PBE gives Ir$_3$NiSi$_4$ [No. 146] an average volume per atom of 13.1 A^3/atom.

As measured, unstrained NaAlH4 (I41/a) has a volume of 11.92 Å³/atom (diffraction). PBE gives tetragonal NaAlH$_4$ (-1.5% biaxial strain in the (001) plane) an average volume per atom of 11.3 A^3/atom.

Experimentally, AlN (P63mc) has a volume of 10.43 Å³/atom (diffraction). PW91 predicts that 3C-AlN has an average volume per atom of 10.7 A^3/atom.

As measured, HgTe (F-43m) has a volume of 33.85 Å³/atom (diffraction). PET-OMat-S+D3(BJ) (machine-learned potential) predicts that cinnabar-type HgTe has an average volume per atom of 30.4 A^3/atom.

In the lab, ZnS (P63mc) shows a volume of 19.71 Å³/atom (8-layer polytype, diffraction). SevenNet-0 (machine-learned potential) predicts that 8H-ZnS has an average volume per atom of 20.3 A^3/atom.

r2SCAN predicts that CsSnCl$_2$Br perovskite [No. 123] (+1% biaxial strain in the (001) plane) has an average volume per atom of 37.0 A^3/atom.

PBEsol gives Li2InPb [Fm-3m] (+2% biaxial strain in the (001) plane) an average volume per atom of 20.5 A^3/atom.

r2SCAN predicts that ordered Zn$_{0.75}$Hg$_{0.25}$S [No. 156] has an average volume per atom of 21.0 A^3/atom.